With DFT (PBEsol), we obtain for Ru$_{2}$AsS (Pmm2) (under 5 GPa) a volume per atom of 14.7 A^3/atom. With PET-MAD-S 1.6 (machine-learned potential), we obtain for SnSi3 (Fmm2) (+1% uniaxial strain along [001]) a volume per atom of 24.9 A^3/atom. Calculations on GePbCSn (Pmm2) (under 4.5 GPa) with SevenNet-0 (machine-learned potential) (remark: doubtful: it relaxed to a cell whose proportions differ from the given one's by over 8%) yield a volume per atom of 22.5 A^3/atom. With PET-OMAD-S (machine-learned potential), we obtain for Au$_{3}$Pd$_{2}$Ir (C2/m) (-2.4% equibiaxial strain in (100)) a volume per atom of 15.4 A^3/atom. With DFT-LDA, we obtain for InBNP (P3m1) a volume per atom of 15.7 A^3/atom. With MACE-MPA-0 (machine-learned potential), we obtain for WHfO$_{5}$ (Pmm2) (+2% equibiaxial strain in (001)) a volume per atom of 15.2 A^3/atom. With r2SCAN meta-GGA, we obtain for PtHfSi (F$\bar{4}$3m) a volume per atom of 18.6 A^3/atom. Experiment gives PtHfSi (Pnma) a volume of 15.91 Å³/atom (diffraction). With SevenNet-l3i5 (machine-learned potential), we obtain for MoMnN$_{2}$ (P$\bar{6}$m2) (under 3 GPa) a volume per atom of 9.4 A^3/atom. With DFT (PBE), we obtain for Mg$_{2}$GeCoO$_{4}$ (R3m) a volume per atom of 10.5 A^3/atom. With r2SCAN meta-GGA, we obtain for bcc Mo a volume per atom of 15.7 A^3/atom. In experiments on Mo (Im-3m), the volume is 15.59 Å³/atom (diffraction). Calculations on GaBNP (P$\bar{6}$m2) with CHGNet 0.3.0+D3(BJ) (machine-learned potential) yield a volume per atom of 14.9 A^3/atom. Calculations on TiHfCo4Ge4 (#65) with DFT (PBEsol) yield a volume per atom of 13.8 A^3/atom.